melilite-type Ba2CuGe2O7 was studied in r²SCAN, where its unit-cell edge length a equals 8.521 Å, its c-axis lattice parameter equals 5.415 Å, its density equals 5.029 g/cm3, its average nearest-neighbour interatomic distance equals 1.920 Å and its average nearest-neighbor distance around Cu (CN = 4) equals 1.944 Å. Experimentally, Ba2CuGe2O7 (P-421m) has a = 8.466, c = 5.445 Å (tetragonal, non-centrosymmetric, X-ray diffraction).
Within PBEsol, the (0 0 1) face of monoclinic zinc tungsten oxide (ZnWO4) (P21/c, no. 14) (5.1 Å thin film) is found to have an E_vac − E_VBM of 7.24 eV.
The Ta_Ti defect in triclinic calcium titanium nitride (Ca4TiN4) (P-1, no. 2) (substituted fraction x = 1/4) was studied in r²SCAN, where its unit-cell edge length a equals 5.994 Å, its b-axis lattice constant equals 6.019 Å, its c-axis lattice parameter equals 9.018 Å, its ⟨dNN⟩ (dopant site, 4-fold coordination) equals 1.962 Å and its lattice volume change on a per-atom basis equals 1.440 %.
Mg2VI6 (P-31m) was studied in PBEsol+SOC, where its maximum spin magnetic moment on a single atom equals 2.591 μB and its maximum magnitude of the site-projected orbital moment equals 0.031 μB.